Within HSE06@PBE, gahnite (zinc aluminate) is found to have a calculated bandgap of 5.91 eV.
Within r²SCAN+D3(BJ), YLuSe2F2 (R-3m, rhombohedral) is found to have a calculated bandgap of 2.15 eV.
When CdGa2O4 (Fd-3m) is measured, the band gap is 3.5 eV (powder, diffuse reflectance). cadmium gallium oxide spinel was studied in DFT (PBE) (remark: doubtful: the k-points may have missed a band edge, or a crossing of bands), where its calculated bandgap equals 1.61 eV.
AlTaO4 (C2/m) was studied in DFT (PBEsol), where its calculated bandgap equals 3.99 eV.